Calculated properties

hexagonal W2MoS6 in P-6m2, #187
functional: GFN1-xTB (tight binding)
remark: doubtful: it relaxed to a cell whose proportions differ from the given one's by over 8%
V/N: 18 Å^3/atom

orthorhombic InGa4P2As3 in Imm2, #44
functional: OFR2
V/N: 22 Å^3/atom

orthorhombic Fe4O5 in Cmcm, #63
functional: HSE06
remark: not the ground state
V/N: 10 Å^3/atom
experiment: volume 9.94 Å³/atom (diffraction)

tetragonal CrCo7 in P4/mmm, #123, biaxial ε∥ = +3%, (001) plane
functional: r2SCAN
remark: doubtful
V/N: 11 Å^3/atom

hexagonal LaCu in P6_3/mmc, #194
functional: HSE06
V/N: 27 Å^3/atom

orthorhombic Hf5C4O in Immm, #71
functional: r2SCAN
V/N: 12 Å^3/atom

monoclinic CuAg2Sn4 in C2/m, #12
functional: PBEsol
V/N: 21 Å^3/atom

RbUO3 in Pm-3m
functional: PBEsol
V/N: 16 Å^3/atom
experiment: volume 16.15 Å³/atom (diffraction)

Zr3Se2Te4 in P-3m1, -1.5% biaxial strain in the (0001) plane
functional: r2SCAN+rVV10
V/N: 28 Å^3/atom

cubic Ba2VMoO6 in Fm-3m, #225, pressure: 10 GPa
functional: PBEsol
V/N: 12 Å^3/atom

InAlN2 in P3m1
functional: PET-OMat-S (machine-learned potential)
V/N: 13 Å^3/atom

Mg2ZrSiO6 in R3
functional: r2SCAN
V/N: 10 Å^3/atom

orthorhombic In2Ga2PAsSb2 in Amm2, #38
functional: PBEsol
V/N: 28 Å^3/atom

stannite Cu2HgGeS4 in I-42m, #121, biaxial ε∥ = -2%, (100) plane
functional: HSE12+SOC
V/N: 20 Å^3/atom
experiment: unstrained Cu2HgGeS4 (I-42m): volume 19.84 Å³/atom (diffraction)

tetragonal Ti4TaAl5 in P4/mmm, #123, biaxial ε∥ = -1.6%, (001) plane
functional: MACE-MPA-0 (machine-learned potential)
V/N: 16 Å^3/atom

Na4GaCl5 in C2/m, +2% biaxial strain in the (001) plane
functional: HSE06
V/N: 24 Å^3/atom

tetragonal ordered InP0.25Sb0.75 in I-42m, #121
functional: AM05
V/N: 33 Å^3/atom

tetragonal Nb2MoAu2 in I4/mmm, #139
functional: MS-PBEl
V/N: 17 Å^3/atom

cubic Mn4N in Pm-3m, #221, biaxial ε∥ = -1.5%, (110) plane
functional: SevenNet-l3i5 (machine-learned potential)
V/N: 10 Å^3/atom
experiment: unstrained Mn4N (Pm-3m): volume 11.57 Å³/atom (diffraction)

tetragonal Ca2CuAgNiO2S2 in I-4m2, #119
functional: r2SCAN
remark: doubtful
V/N: 15 Å^3/atom

monoclinic Ti3V2N4 in C2/m, #12, pressure: 16 GPa
functional: r2SCAN
V/N: 9 Å^3/atom

monoclinic In8Bi2AsP3 in Pm, #6
functional: r2SCAN
V/N: 25 Å^3/atom

Ge3Se2S in Amm2, +0.8% biaxial strain in the (001) plane
functional: r2SCAN+rVV10
V/N: 23 Å^3/atom

beta-BeO, biaxial ε∥ = +1%, (001) plane
functional: Tersoff (force field)
V/N: 8 Å^3/atom
experiment: unstrained BeO (P42/mnm): volume 6.97 Å³/atom (diffraction)

CsH in Pm-3m, +3% biaxial strain in the (111) plane
functional: LDA
V/N: 25 Å^3/atom
experiment: unstrained CsH (Fm-3m): volume 32.40 Å³/atom (diffraction)

orthorhombic SiClF3 in Cmc2_1, #36, pressure: 3 GPa
functional: MACE-MPA-0+D3(BJ) (machine-learned potential)
V/N: 16 Å^3/atom

tetragonal ordered Cd0.2Mg0.8O in I4/mmm, #139
functional: PBEsol
V/N: 10 Å^3/atom

B19 TiPt in Pmma, +1.5% uniaxial strain along [010]
functional: PBEsol
V/N: 15 Å^3/atom
experiment: unstrained TiPt (Pm-3m): volume 16.26 Å³/atom (diffraction)

MoNi3 in Pmmn, +2.4% biaxial strain in the (001) plane
functional: HSEsol
V/N: 11 Å^3/atom
experiment: unstrained MoNi3 (Pmmn): volume 11.90 Å³/atom (diffraction)

rhombohedral W6Cu7 in R-3m, #166, uniaxially strained by +2% along [1-100]
functional: EAM (force field)
V/N: 14 Å^3/atom

orthorhombic Cr2B, uniaxially strained by +4.5% along [100]
functional: PET-MAD-S 1.6 (machine-learned potential)
V/N: 9 Å^3/atom
experiment: unstrained Cr2B (I4/mcm): volume 9.67 Å³/atom (diffraction)

orthorhombic AgCuHgSnSe4 in Ama2, #40
functional: SevenNet-0 (machine-learned potential)
V/N: 27 Å^3/atom